Simulation summary

Within HSE06, InZnMgLiO4 [I-4m2] is found to have a computed band gap of 3.46 eV.
Within r²SCAN, Na2SnO3 (sodium stannate) [C2/c] is found to have a computed band gap of 3.42 eV. Measurements on Na2SnO3 (C2/c) find a band gap of 4.2 eV (powder, diffuse reflectance at room temperature).